formula; space group; theory; remark; result; lab value
La3Te4; I-43d; PBE+D3; -; heat of formation -1.6 eV/atom; -
zinc-blende ZnS; F-43m; r²SCANh; -; "maximum Gamma-point phonon wavenumber with the LO-TO correction 347 cm-1; Γ-point LO phonon wavenumber 347 cm-1"; zone-centre LO phonon 352 cm⁻¹ (β)
KVO3; Pbcm; PBE+U; of the electrons alone, at long wavelengths; "index of refraction (n) 1.77; optical anisotropy Δn 0.137"; refractive index 1.842 (at 589 nm, middle principal value), size of the birefringence 0.142
filled skutterudite CeOs4P12; -; SCAN; -; spin moment per Ce atom 0.00 μB; -
chalcopyrite CuGaS2; -; rVV10; -; "shear modulus (isotropic average) 34.1 GPa; polycrystalline elastic modulus E 88.8 GPa; Poisson's ratio (polycrystalline average) 0.301; elastic modulus C11 102 GPa; elastic modulus C12 60.2 GPa; elastic modulus C13 60.7 GPa"; -
Sc3CrO6; R-3; r²SCAN+rVV10; -; cohesive energy 6.91 eV/atom; -
zircon-type ScPO4; -; RPBE; -; "cell parameter a 6.771 Å; length of lattice vector c 5.845 Å"; a = 6.578, c = 5.79 Å (tetragonal)
AgAuTe4; P2/c; r²SCAN-L; -; V/N 30 Å³ per atom; volume 27.76 Å³/atom (diffraction)